Simulation summary

| Formula | Space group | Theory | Result | lab value |
|---|---|---|---|---|
| Ba₂SrTeO₆ | C2/m | r²SCAN | formation energy per atom -2.56 eV/atom | - |
| bismuth oxyselenide | I4/mmm | HSE | magnetic moment 0.00 μB/atom | - |
| HfZn₂Ga(113) | P4/mmm | r2SCAN+rVV10 | specific surface energy 2.02 J/m2 | - |
| YMnSi | P4/nmm | Meep, on r2SCAN | extinction ratio of the wire-grid polariser at a wavelength of 365 nm 24.7 dB; pass-axis transmittance of the wire grid at 365 nm 65 % | - |
| RbLiTe | P4/nmm | derived from AMSET without the carriers' screening of phonons (r2SCAN's bands fitted to HSE06's, with spin-orbit coupling), and from the phonons' Boltzmann equation (r2SCAN+rVV10) | peak p-type ZT at 600 K with the lattice thermal conductivity scaled from 300 K 0.1 | - |
| Y₂Co₃Ge₅ | Ibam | r2SCAN+DMFT at 600 K with a fixed double counting | resistivity change with the assumed scattering rate scaled by 0.1 73 % | - |
| rhombohedral copper scandium oxide | - | GGA-PBEsol | magnetic moment 0.00 μB/atom | - |
| Ca₃GeN₃ | R-3 | r²SCAN | maximum directional lattice thermal conductivity at 300 K from the Boltzmann transport equation with r2SCAN 7.14 W/(m K) | - |
| NaZn2InTe4 | I-42m | HSE06+D3 | formation energy per atom -0.54 eV/atom | - |
| ZrNi₂Al₅ | I4/mmm | r2SCAN+rVV10 | formation energy per atom -0.62 eV/atom | - |
| MgNb₄VO₁₂ | P1 | r2SCAN+U | r2SCAN+U BTE phonon MFP at 50% thermal conductivity accumulation at 300 K 42.8 nm; relative weight of four-phonon processes in the scattering of heat-conducting phonons at 300 K (r2SCAN+U Boltzmann transport) 4.7 % | - |
| pyrochlore lanthanum hafnate | Fd-3m | HSEsol | static dielectric constant ε_0 24.5 | La2Hf2O7 (pyrochlore, Fd-3m): static permittivity = 22 (298 K, approximate, 25 nm epitaxial film on Si(001), high frequency, C-V accumulation capacitance) |
| ordered Hf₀.₁₂₅Zr₀.₈₇₅(001) | Immm | r²SCAN | vacuum work function 3.85 eV | - |
| orthorhombic calcium hafnate(001) | Pnma | r2SCAN+rVV10 | ionization potential (IP) 6.17 eV | - |
| RbSr(CO₃)F | P-6m2 | r²SCAN | volume per atom 16.6 Å3/atom | volume = 16.65 Å³/atom (293 K, diffraction) |
| Cu₂SiSe₃ | Cc | HSE | calculated minimum direct energy gap 1.40 eV | - |